When Sb4S3Te3 (C2/m, #12) is calculated with PET-OMAD-S (machine-learned potential), the G_H is 15.85 GPa, the VRH-averaged elastic modulus E is 39.81 GPa, the Poisson's ratio (Voigt–Reuss–Hill average) is 0.256, the polycrystalline longitudinal sound velocity is 2.898 km s⁻¹, the aggregate shear-wave velocity V_S is 1.659 km s⁻¹ and the elastic-constant Debye temperature T_D is 181.0 K.
When YNi3Rh2 (P6/mmm) is calculated with SevenNet-l3i5 (machine-learned potential), the G_H is 59.12 GPa, the VRH-averaged elastic modulus E is 157.7 GPa, the single-crystal elastic constant C11 is 207.3 GPa, the single-crystal elastic constant C12 is 113.4 GPa, the single-crystal elastic constant C13 is 121.7 GPa and the single-crystal elastic constant C33 is 324.6 GPa.
When Cu2CoRu (P3m1, #156) is calculated with PET-OMat-S (machine-learned potential), the G_H is 75.80 GPa, the VRH-averaged elastic modulus E is 197.8 GPa, the single-crystal elastic constant C11 is 296.2 GPa, the single-crystal elastic constant C12 is 127.2 GPa, the single-crystal elastic constant C13 is 98.26 GPa and the single-crystal elastic constant C33 is 280.8 GPa.
When fcc Co is calculated with MEAM (force field), the G_H is 88.49 GPa, the VRH-averaged elastic modulus E is 230.6 GPa, the single-crystal elastic constant C11 is 279.9 GPa, the single-crystal elastic constant C12 is 152.3 GPa, the single-crystal elastic constant C44 is 110.2 GPa and the Poisson's ratio (Voigt–Reuss–Hill average) is 0.303. Experimentally, it has a Young's modulus of 199.7 GPa (β (fcc), 298 K), a C11 of 225 GPa (298 K), a C12 of 160 GPa (298 K), a C44 of 92 GPa (298 K) and a Poisson's ratio of 0.337 (β (fcc), 298 K). Experimentally, Co (P63/mmc) has a shear modulus of 75 GPa.
When GaAgKCsF6 (F-43m, #216) is calculated with DFT-PBE, the G_H is 9.57 GPa, the VRH-averaged elastic modulus E is 26.74 GPa, the max. Γ phonon freq. (computed cell) is 487.7 cm-1, the Poisson's ratio (Voigt–Reuss–Hill average) is 0.398, the polycrystalline longitudinal sound velocity is 3.552 km s⁻¹ and the aggregate shear-wave velocity V_S is 1.463 km s⁻¹.
We ran DFT-PBEsol on Bi2PdPtY2 (R3m, #160) (remark: doubtful) and found that its G_H is 42.86 GPa, its VRH-averaged elastic modulus E is 111.7 GPa, its single-crystal elastic constant C11 is 152.5 GPa, its single-crystal elastic constant C12 is 64.53 GPa, its single-crystal elastic constant C13 is 66.61 GPa and its single-crystal elastic constant C33 is 151.8 GPa.
We ran DFT-PBEsol on Ga4AsP3 (P-43m, #215) and found that its G_H is 50.65 GPa, its VRH-averaged elastic modulus E is 125.8 GPa, its mixing energy relative to GaAs and GaP in the F-43m structure is 6.380 meV per atom, its Poisson's ratio (Voigt–Reuss–Hill average) is 0.242, its Vickers hardness (empirical model) is 7.648 GPa and its polycrystalline longitudinal sound velocity is 5.761 km s⁻¹.
When SnSi5N8 (Pm, #6) is calculated with DFT-PBEsol, the G_H is 88.11 GPa, the VRH-averaged elastic modulus E is 227.9 GPa, the Poisson's ratio (Voigt–Reuss–Hill average) is 0.293 and the Vickers hardness (empirical model) is 13.30 GPa.
When GaIn3N4 (P-43m, #215) is calculated with SevenNet-l3i5 (machine-learned potential), the G_H is 56.30 GPa, the VRH-averaged elastic modulus E is 148.6 GPa, the mixing energy relative to InN and GaN in the F-43m structure is 23.89 meV per atom, the Poisson's ratio (Voigt–Reuss–Hill average) is 0.320, the Vickers hardness (empirical model) is 8.502 GPa and the polycrystalline longitudinal sound velocity is 5.704 km s⁻¹.
When Ni2Fe (I4/mmm, #139) is calculated with SevenNet-l3i5 (machine-learned potential), the G_H is 61.90 GPa, the VRH-averaged elastic modulus E is 169.9 GPa, the single-crystal elastic constant C11 is 279.1 GPa, the single-crystal elastic constant C12 is 154.0 GPa, the single-crystal elastic constant C13 is 223.2 GPa and the single-crystal elastic constant C33 is 296.0 GPa.
We ran PET-MAD-S 1.6 (machine-learned potential) on Sn4Ge8Se3STe8 (P3m1, #156) and found that its G_H is 20.45 GPa, its VRH-averaged elastic modulus E is 49.46 GPa, its single-crystal elastic constant C11 is 74.47 GPa, its single-crystal elastic constant C12 is 16.67 GPa, its single-crystal elastic constant C13 is 20.18 GPa and its single-crystal elastic constant C33 is 25.53 GPa.
When BaNi2PAs (I4mm) is calculated with PET-OMat-S (machine-learned potential), the G_H is 28.78 GPa, the VRH-averaged elastic modulus E is 75.66 GPa, the single-crystal elastic constant C11 is 125.3 GPa, the single-crystal elastic constant C12 is 22.94 GPa, the single-crystal elastic constant C13 is 56.72 GPa and the single-crystal elastic constant C33 is 88.63 GPa.
When cubic SnSrO3 is calculated with RPBE+D3, the G_H is 84.48 GPa, the VRH-averaged elastic modulus E is 209.5 GPa, the single-crystal elastic constant C11 is 263.8 GPa, the single-crystal elastic constant C12 is 69.51 GPa, the single-crystal elastic constant C44 is 76.94 GPa and the Poisson's ratio (Voigt–Reuss–Hill average) is 0.240.
When MgZn3Ge4O12 (C2) is calculated with SevenNet-l3i5 (machine-learned potential), the G_H is 34.30 GPa, the VRH-averaged elastic modulus E is 86.89 GPa, the max. Γ phonon freq. (computed cell) is 817.8 cm-1, the mixing energy relative to MgGeO3 and ZnGeO3 in the C2/c structure is 0.396 meV per atom, the Poisson's ratio (Voigt–Reuss–Hill average) is 0.267 and the polycrystalline longitudinal sound velocity is 4.768 km s⁻¹.
When zinc-blende AlP (F-43m) is calculated with GFN1-xTB (tight binding), the G_H is 36.63 GPa, the VRH-averaged elastic modulus E is 93.19 GPa, the single-crystal elastic constant C11 is 101.5 GPa, the single-crystal elastic constant C12 is 51.41 GPa, the single-crystal elastic constant C44 is 47.29 GPa and the Poisson's ratio (Voigt–Reuss–Hill average) is 0.272.
When Sr (Fm-3m) is calculated with r2SCAN+D3(BJ) (remark: doubtful: differences from other cells or methods may come from unequal k-meshes, smearings or other settings), the G_H is 6.19 GPa, the VRH-averaged elastic modulus E is 15.95 GPa, the single-crystal elastic constant C11 is 15.86 GPa, the single-crystal elastic constant C12 is 10.86 GPa and the single-crystal elastic constant C44 is 11.18 GPa. Experimentally, Sr (Fm-3m) has a shear modulus of 6.2 GPa (α (fcc)), a Young's modulus of 15.7 GPa, a C11 of 14.7 GPa (single crystal, 298 K), a C12 of 12.04 GPa (from measured phonon spectra) and a C44 of 9.9 GPa (from measured phonon spectra).
We ran Stillinger-Weber (force field) on HgZn3Cd8S2Se10 (P1, #1) and found that its G_H is 31.38 GPa, its VRH-averaged elastic modulus E is 79.73 GPa, its max. Γ phonon freq. (computed cell) is 362.7 cm-1, its mixing energy relative to Cd4Hg2SSe5 and Cd4Zn2SSe5 in the Cm structure is 0.698 meV per atom, its Poisson's ratio (Voigt–Reuss–Hill average) is 0.270 and its polycrystalline longitudinal sound velocity is 4.170 km s⁻¹.
When Pt2GeSi (P2_1/m, #11) is calculated with PET-OMAD-S (machine-learned potential), the G_H is 56.97 GPa, the VRH-averaged elastic modulus E is 153.8 GPa, the Poisson's ratio (Voigt–Reuss–Hill average) is 0.350, the polycrystalline longitudinal sound velocity is 4.335 km s⁻¹, the aggregate shear-wave velocity V_S is 2.083 km s⁻¹ and the elastic-constant Debye temperature T_D is 279.5 K.
When PdPtGeSi (Pmc2_1, #26) is calculated with MACE-MPA-0 (machine-learned potential), the G_H is 51.49 GPa and the VRH-averaged elastic modulus E is 138.2 GPa.
We ran PET-OMat-S (machine-learned potential) on BiMg3Li4 (Im-3m, #229) and found that its G_H is 17.32 GPa, its VRH-averaged elastic modulus E is 43.20 GPa, its max. Γ phonon freq. (computed cell) is 313.6 cm-1, its Poisson's ratio (Voigt–Reuss–Hill average) is 0.247, its polycrystalline longitudinal sound velocity is 4.049 km s⁻¹ and its aggregate shear-wave velocity V_S is 2.348 km s⁻¹.
We ran SevenNet-l3i5 (machine-learned potential) on AlIn2GaO6 (R3) and found that its G_H is 77.76 GPa, its VRH-averaged elastic modulus E is 201.1 GPa, its single-crystal elastic constant C11 is 317.3 GPa, its single-crystal elastic constant C12 is 143.7 GPa, its single-crystal elastic constant C13 is 86.19 GPa and its single-crystal elastic constant C33 is 228.5 GPa.
We ran DFT-PBEsol on In2PAs (I-42d, #122) and found that its G_H is 29.81 GPa, its VRH-averaged elastic modulus E is 77.13 GPa, its single-crystal elastic constant C11 is 88.13 GPa, its single-crystal elastic constant C12 is 49.26 GPa, its single-crystal elastic constant C13 is 49.42 GPa and its single-crystal elastic constant C33 is 88.05 GPa.
We ran DFT-PBE on Ga3Al3As3Bi2Sb (Cm, #8) and found that its G_H is 28.10 GPa, its VRH-averaged elastic modulus E is 71.15 GPa, its Poisson's ratio (Voigt–Reuss–Hill average) is 0.266, its polycrystalline longitudinal sound velocity is 4.090 km s⁻¹, its aggregate shear-wave velocity V_S is 2.309 km s⁻¹ and its elastic-constant Debye temperature T_D is 252.8 K.
When LaSH (P4/nmm, #129) is calculated with PET-OMat-S (machine-learned potential), the G_H is 43.16 GPa, the VRH-averaged elastic modulus E is 108.7 GPa, the single-crystal elastic constant C11 is 157.3 GPa, the single-crystal elastic constant C12 is 56.33 GPa, the single-crystal elastic constant C13 is 53.26 GPa and the single-crystal elastic constant C33 is 79.28 GPa.
When GaInCu2O4 (P-3m1, #164) is calculated with MACE-MPA-0+D3(BJ) (machine-learned potential), the G_H is 42.45 GPa, the VRH-averaged elastic modulus E is 115.1 GPa, the single-crystal elastic constant C11 is 176.7 GPa, the single-crystal elastic constant C12 is 82.00 GPa, the single-crystal elastic constant C13 is 94.37 GPa and the single-crystal elastic constant C33 is 360.4 GPa.
When Al3InAs2Sb2 (Pm, #6) is calculated with PET-OMAD-S (machine-learned potential), the G_H is 27.11 GPa, the VRH-averaged elastic modulus E is 69.93 GPa and the max. Γ phonon freq. (computed cell) is 344.8 cm-1.
We ran SevenNet-0 (machine-learned potential) on Al3Rh2Co (P-3m1, #164) and found that its G_H is 39.45 GPa, its VRH-averaged elastic modulus E is 110.4 GPa, its max. Γ phonon freq. (computed cell) is 279.8 cm-1, its mixing energy relative to CoAl and RhAl in the Pm-3m structure is 8.033 meV per atom, its Poisson's ratio (Voigt–Reuss–Hill average) is 0.399 and its polycrystalline longitudinal sound velocity is 5.646 km s⁻¹.
When Ga3InSb4 (P-43m, #215) is calculated with MACE-MPA-0+D3(BJ) (machine-learned potential), the G_H is 22.47 GPa, the VRH-averaged elastic modulus E is 58.85 GPa, the max. Γ phonon freq. (computed cell) is 205.9 cm-1, the mixing energy relative to InSb and GaSb in the F-43m structure is 7.139 meV per atom, the Poisson's ratio (Voigt–Reuss–Hill average) is 0.309 and the Vickers hardness (empirical model) is 3.393 GPa.
When Ni2CoFe2 (I4/mmm, #139) is calculated with EAM (force field), the G_H is 55.92 GPa, the VRH-averaged elastic modulus E is 149.2 GPa, the single-crystal elastic constant C11 is 262.7 GPa, the single-crystal elastic constant C12 is 50.42 GPa, the single-crystal elastic constant C13 is 136.8 GPa and the single-crystal elastic constant C33 is 173.9 GPa.
When CoAl7 (P2/m) is calculated with PET-OMat-S (machine-learned potential), the G_H is 24.63 GPa, the VRH-averaged elastic modulus E is 67.81 GPa, the Poisson's ratio (Voigt–Reuss–Hill average) is 0.377, the polycrystalline longitudinal sound velocity is 6.057 km s⁻¹, the aggregate shear-wave velocity V_S is 2.693 km s⁻¹ and the elastic-constant Debye temperature T_D is 365.6 K.
When GaIn3Sb4 (P-43m, #215) is calculated with DFT-PBE (remark: doubtful: the k-mesh, or the interpolation on it, may be too coarse), the G_H is 14.84 GPa, the VRH-averaged elastic modulus E is 39.42 GPa, the Poisson's ratio (Voigt–Reuss–Hill average) is 0.329, the Vickers hardness (empirical model) is 2.240 GPa, the polycrystalline longitudinal sound velocity is 3.291 km s⁻¹ and the aggregate shear-wave velocity V_S is 1.662 km s⁻¹.
We ran PBE+D3(BJ) on Bi4TeSe5 (R3m, #160) and found that its G_H is 24.29 GPa, its VRH-averaged elastic modulus E is 60.69 GPa and its Poisson's ratio (Voigt–Reuss–Hill average) is 0.250.